Calculated properties

Mg2PtAl (space group P63/mmc) by DFT (r2SCAN) -> V/N 18 Å³/atom
Cu2Rh2Ni5 (space group C2/m) by DFT (r2SCAN) -> V/N 12 Å³/atom
Bi9LaBa10O30 (space group P-1) by DFT (r2SCAN) -> V/N 17 Å³/atom
ZnV (space group Cmme) by DFT (r2SCAN) -> V/N 13 Å³/atom
Rb3Pb2NiF9 (space group P-3m1) by r2SCAN+U -> V/N 19 Å³/atom
Ga4Ag4Ca3 (space group Immm) by DFT (r2SCAN) -> V/N 21 Å³/atom
Os4NdB4 (space group P42/n) by DFT (r2SCAN) -> V/N 13 Å³/atom; vs observed: volume = 12.71 Å³/atom (diffraction)
AuIrTa (space group Imm2) by DFT (r2SCAN) -> V/N 16 Å³/atom